DFT results

PW91 predicts that full-Heusler FeCo2Si (+1% (001) biaxial strain, out-of-plane dimension fixed) has a mean magnitude of the group velocity on the Fermi surface of 2.486 10⁵ m/s and a largest atomic spin magnetic moment of 2.670 μ_B. In experiments on unstrained FeCo2Si (L2_1 full Heusler, Fm-3m), the ordered moment is 2.6 μB (for Fe, 300 K, XMCD at L2). DFT-PBEsol predicts that Ag1 Cu1 Ni1 Pt1 [Pmmm] (same cell size and shape as PtAgCuAl) has a mean magnitude of the group velocity on the Fermi surface of 2.744 10⁵ m/s, a spin polarization P close to the Fermi level of -22.23 % and a largest atomic spin magnetic moment of 0.149 μ_B. DFT-PBEsol predicts that Ge1 Si1 Ti2 [P-6m2] (-1% (11-20) biaxial strain) has a mean magnitude of the group velocity on the Fermi surface of 3.108 10⁵ m/s, an energy difference ΔE with respect to the unstrained lattice of 1.274 meV per atom and an average in-plane stress (tensile positive) of -1.213 GPa. DFT-PBE predicts that AgAu2 [Immm] (-4.5% biaxial strain in the (001) plane) (remark: doubtful) has a mean magnitude of the group velocity on the Fermi surface of 11.78 10⁵ m/s. DFT-PBE gives Co1 O2 Zn1 [R-3m] (initially R-3m) (remark: not the ground state) a mean magnitude of the group velocity on the Fermi surface of 1.198 10⁵ m/s, a spin polarization P close to the Fermi level of -99.83 %, a largest atomic spin magnetic moment of 2.565 μ_B and a total energy with respect to the P3m1 structure of 110.2 meV per atom. DFT-PBE predicts that Nb3 Sn1 [Pm-3m] (-1% (111) biaxial strain) (remark: doubtful) has a mean magnitude of the group velocity on the Fermi surface of 3.010 10⁵ m/s. LAK gives CaSi2 [Fm-3m] (remark: doubtful) a mean magnitude of the group velocity on the Fermi surface of 5.814 10⁵ m/s. vdW-DF-cx gives Cu1 Mg1 O2 [P4mm] (same cell size and shape as MgSnO2) a mean magnitude of the group velocity on the Fermi surface of 5.656 10⁵ m/s.